DFT results

Crystal, Space group, System, Method, Remark, Result, lab value
Lu2ZrO5, Cmcm, -, a fit to the RPA's screening (on r2SCAN's bands), -, range-separation parameter μ 1.38 Å⁻¹, -
AuSeO3, P-1, -, HSE06+D3, -, net magnetic moment μ 0.00 Bohr magnetons per atom, -
Sc2Hf3N4, P-3m1, -, "the bands' velocities (r2SCAN, with PBEsol's spin-orbit correction)", -, unscreened plasma frequency ω_p from the r²SCAN functional 3.02 eV, -
kesterite Ag2ZnSnTe4, -, -, "a photodiode's simulation (drift-diffusion, with HSE06's gap and AMSET on r2SCAN's bands)", -, PD bandwidth 94.20 GHz; bandwidth-efficiency product (BEP) 94.20 GHz; saturation photocurrent per unit area 6066.2 A/cm²; quantum efficiency at a wavelength of 630 nm 100 %, -
YbB12, Fm-3m, -, r²SCAN, -, modulus of rigidity 205 GPa; Young's modulus of elasticity 467 GPa, -
GaTa3O9, Pmc2_1, -, "HSE06, with a core hole", -, HSE06 range of O 1s core-level binding energies over all sites 1.63 eV, -
K2BaBi3O9, P-3m1, -, "r2SCAN+rVV10, from the Fermi surface", -, mean free-carrier plasma frequency ω_pl 3.41 eV, -
Y4BiTe7, P-4m2, (112)-oriented surface, r2SCAN+rVV10, -, E_surf 0.48 J m-2, -
Mg2Ga2Te5, P-3m1, -, HSE06, -, "calculated smallest direct band-gap energy E_g,dir 0.77 eV; calculated fundamental gap including spin–orbit effects 0.50 eV; density ρ 4.90 g/cm3; energy above the convex hull of competing phases 35 meV/atom", -
BeHgGe2As4, I-4, -, HSE06, -, calculated band-gap energy 0.82 eV, -
GeO, P2_12_12_1, -, HSE06, -, "calculated smallest direct band-gap energy E_g,dir 1.70 eV", -
CsMo3Se3, P6_3/m, -, r2SCAN+rVV10, -, net magnetic moment μ 0.00 Bohr magnetons per atom, -
La2Pd4Cu3, Cmce, -, r²SCAN, -, net magnetic moment μ 0.00 Bohr magnetons per atom, -
Sc3Pt4Zn, P4/mmm, -, r²SCAN, -, net magnetic moment μ 0.00 Bohr magnetons per atom, -
NaLiZn3O4, Cm, (001) surface, r²SCAN, may be polar, E_surf 0.78 J m-2, -
CaCu5-type YCo5, -, (11-21)-oriented surface, r²SCAN, -, vacuum work function 4.05 eV, -
KLiZnO2, C2/m, -, "derived from AMSET without the carriers' screening of phonons (r2SCAN's bands fitted to HSE06's, with spin-orbit coupling), and from the phonons' Boltzmann equation (r2SCAN)", -, "figure of merit zT at 600 K and optimal electron doping, with κ_l scaled from its 300 K value 0.0433", -
Al2GeO5, Cmcm, -, r2SCANh, -, ΔE_f -2.73 eV atom⁻¹, -
CaTm2O4, Pnma, -, HSE06, 4f levels left out, calculated band-gap energy 5.48 eV, -
ordered CuIn0.5Al0.5Se0.5S1.5, P1, pair: Al In, "PET-MAD, in a cluster expansion on structures that the potential relaxed and DFT didn't", -, anti-site defect concentration at T = 1000 K (MLIP-trained CE) 50 %; E_ord (MLIP-CE) 3 meV/atom, -
rhombohedral double perovskite Ba2BiSbO6, -, (11-20)-oriented surface, r²SCAN, -, E_surf 0.70 J m-2, -
YZnGe, P6_3/mmc, -, G₀W₀@r2SCAN, -, "G0W0 electron lifetime at 2 eV 9.6 fs; electron inelastic mean free path λ at 2 eV in the G0W0 approximation 4.0 nm; electron inelastic mean free path λ at 5 eV in the G0W0 approximation 1.0 nm; quasihole lifetime at 2 eV from one-shot GW 9.7 fs; hole λ_inel (2 eV, G₀W₀) 4.24 nm", -
YCo2GaC, Cmcm, -, r²SCAN, -, density ρ 7.00 g/cm3; energy above the convex hull of competing phases 39 meV/atom; cohesive energy (E_coh) 5.14 eV atom⁻¹; total DOS at the Fermi energy 0.53 per eV per atom, -
Cu2TeSe2, C2/m, (10-1)-oriented surface, GGA-PBEsol, perhaps lowered by a distortion, E_surf 0.08 J m-2, -
Zr3BiTe, P4/nmm, -, r2SCAN+rVV10, -, B_0 46 GPa, -
tetragonal double perovskite Sr2CaWO6, -, -, HSE06, -, calculated band-gap energy 4.55 eV, "Sr2CaWO6 (double perovskite, P21/c): band gap = 3.51 eV (powder, optical gap quoted from earlier work)"
Ti3GaC2, P63/mmc, -, r2SCAN with the coupling to phonons, -, "Sommerfeld coefficient γ (r2SCAN, SOC-corrected where applicable) 4.82 mJ/(mol K²)", -
Sc5MoN6, C2/m, -, r²SCAN, -, ΔE_f -1.91 eV atom⁻¹, -
SrCaTl, Pnma, (210)-oriented surface, GGA-PBEsol, -, E_surf 0.58 J m-2, -
Bi3Te2Se2, R-3m, (0001) surface, r2SCAN+rVV10, -, vacuum work function 4.32 eV, -
TbZnSn2, P4/nmm, -, r²SCAN, 4f moments left out, net magnetic moment μ 0.00 Bohr magnetons per atom, -
ZnTeO4, Pbcn, -, r²SCAN, -, "r2SCAN-BTE phonon thermal conductivity at room temperature, maximised over all directions 5.15 W/(m K)", -